Crystal, Symmetry, System, expt., Method, Remark, Result
B2 LiPd, -, -, volume 13.19 Å³/atom (diffraction), WC, -, mean atomic volume 13 Å3/atom
TiTa3NbC5, R3m, +0.75% biaxial strain in the (10-10) plane, -, PBEsol, -, calculated E_gap 0.0 eV
C2 Mo1 Zr1, "P4/mmm, #123", -0.75% (001) biaxial strain, -, PBEsol, -, "near-Fermi-level density of states (DOS, window half-width ≈ 0.2 eV) 0.413 states/eV per atom; mean carrier speed at the Fermi energy 6.360 10⁵ m/s; ⟨σ∥⟩ (tension positive) -5.528 GPa"
ScSbSeTe2, -, "sheet, -1.2% biaxial strain in its plane", -, HSE06, doubtful, CBM depth below vacuum 4.6 eV
Se1 Te2 Zn3, "P3m1, #156", -, -, PBE, -, hole effective mass (harmonic mean over directions) 0.177 m0; Hill shear modulus 23.50 GPa; Young's modulus E in the Hill approximation 60.35 GPa; elastic modulus C11 82.36 GPa; elastic modulus C12 30.58 GPa
ordered Mg0.75Hg0.25S0.5Se0.5, "Cm, #8", -, -, r²SCAN, -, mass per unit volume 4.093 g/cm^3; ⟨dNN⟩ 2.510 Å; a 15.25 Å; cell length b 4.160 Å; cell length c 7.178 Å; lattice parameter β (conventional cell) 118.0 degrees
TaS2, -, sheet, -, CHGNet 0.3.0 (machine-learned potential), -, frequency of the lowest Γ-point optical mode (negative values denote imaginary frequencies) 150.4 cm^-1
ordered AlAs0.5Sb0.5, "P3m1, #156", +2% (0001) biaxial strain, -, PET-OMAD-S (machine-learned potential), -, elastic strain energy 7.685 meV atom⁻¹; ⟨σ∥⟩ (tension positive) 2.314 GPa
ordered InCl0.5I0.5, "Amm2, #38", -, -, GLLB-SC, -, calculated E_gap 1.9 eV
cubic zirconium trialuminide, -, -, "a = 4.08 Å (L1_2); ZrAl3 (tetragonal, I4/mmm): density 4.1 g/cm³", PBE, -, mass per unit volume 4.135 g/cm^3; ⟨dNN⟩ 2.902 Å; a 4.104 Å; average Zr-site bond length (12 nearest neighbors) 2.902 Å
Al2 As1 Ca1 Ga1, "P3m1, #156", [0001] axis strained uniaxially by -1%, -, PW91, -, calculated E_gap 0.0 eV
ordered PbS0.5Se0.5, -, "two-dimensional crystal, εyy = +2%, other strain components zero, y in-plane and ⊥ shortest lattice vector", -, PBEsol, doubtful, CBM depth below vacuum 3.2 eV
D022 TaAl3, I4/mmm, -, -, PBE, -, "near-Fermi-level density of states (DOS, window half-width ≈ 0.2 eV) 0.163 states/eV per atom; mean carrier speed at the Fermi energy 3.458 10⁵ m/s; Hill shear modulus 103.8 GPa; Young's modulus E in the Hill approximation 246.7 GPa; elastic modulus C11 248.1 GPa; elastic modulus C12 96.39 GPa"
As1 Sb1 Se1 Te2, -, two-dimensional crystal, -, PBE, -, E_form -0.1 eV per atom
ordered Al0.75Ga0.25Sb, "P-43m, #215", -1% (001) biaxial strain, -, HSE06@PBE, -, calculated Eg (direct) 1.249 eV
ordered LuGa0.5Al0.5O3, "Cm, #8", -, -, PBEsol, -, mean atomic volume 11 Å3/atom
HgB2CSi, Pmn21, -, -, rev-vdW-DF2, -, E_form 0.5 eV per atom
Al1 In1 O3, "R32, #155", [1-100] axis strained uniaxially by -1.5%, -, HSE06@PBE, -, calculated Eg (direct) 4.543 eV
ordered Sc0.5Al0.25Ga0.25N, "Pmmm, #47", -, -, PBEsol, -, E_form -1.3 eV per atom
LiGaSe2, Pmn21, -, -, optB86b-vdW, doubtful: it includes the strain energy of another functional's geometry, energy difference ΔE with respect to the I-42d ordered configuration 76.11 meV atom⁻¹
Ba1 Fe1 Na1 O3, "Cmce, #64", -, -, PBE+U, -, E_form -2.2 eV per atom
Ga1 K2 Na1 P2, "Ibam, #72", "+3% strain along [010], no Poisson relaxation", -, GLLB-SC, doubtful, hole effective mass (harmonic mean over directions) 0.847 m0
RbNaNiF4, I4mm, -, -, PBEsol, -, largest single-site spin moment (m_max) 1.704 μB
ordered Hf0.5Ti0.5Se2, "Cmmm, #65", -, -, LDA, -, "near-Fermi-level density of states (DOS, window half-width ≈ 0.2 eV) 0.162 states/eV per atom"